Computed values

r²SCAN gives tetragonal ZrVCu2Ge4 in P4mm (on the lattice of NbVCu2Ge4) a 300 K lattice-scattering resistivity in the basal plane of 22.31 μΩ·cm, a c-axis electron-phonon resistivity at 300 K of 59.05 μΩ·cm, an electron-phonon coupling strength λ of 0.227 and a conduction-electron mean free path at 300 K of 13.92 nm.
PBEsol predicts that monoclinic WTi2S2Se4 in Cm (remark: doubtful: it includes the strain energy of another functional's geometry) has a ΔHf of -0.93 eV/atom.
PET-OMAD-S (machine-learned potential) gives trigonal CaMg2Sb2 in P-3m1 an average lattice thermal conductivity at 300 K of 4.617 W/m-K, a lattice thermal conductivity κ⊥ (normal to c) at 300 K of 4.653 W/m-K, a κL along the c axis at 300 K of 4.545 W/m-K and a Tr(κL)/3 at 300 K with zero isotopic mass variance of 4.665 W/m-K. As measured, it has a thermal conductivity of 4.55 W/(m K) (polycrystal, 295 K, laser flash).
PET-OMat-S (machine-learned potential) gives monoclinic Zn4TaNbN6 in Cm a ΔHf of -0.51 eV/atom.
PBEsol gives orthorhombic YMoN3 in Ama2 a lowest optical-branch frequency at the BZ center (negative for an imaginary mode) of 74.51 cm⁻¹.
PBEsol predicts that rhombohedral Sn3Si5 in R3m (at 2 GPa) has an average volume per atom of 24.4 A^3/atom.
MACE-MPA-0 (machine-learned potential) gives monoclinic Na2AcBiSe4 in P2/m a VRH shear modulus G of 17.73 GPa, a Young's modulus (Voigt–Reuss–Hill average) of 44.78 GPa, a Poisson's ratio (Voigt–Reuss–Hill average) of 0.263, a vL (polycrystal) of 3.124 km/s, a transverse elastic wave velocity in the polycrystal of 1.772 km/s and a Debye temperature from elastic constants of 190.2 K.
HLE16 gives tetragonal Sr4CaTe5 in I4/mmm an average electronic part of the relative permittivity of 4.876 and a directionally averaged long-wavelength refractive index of 2.208.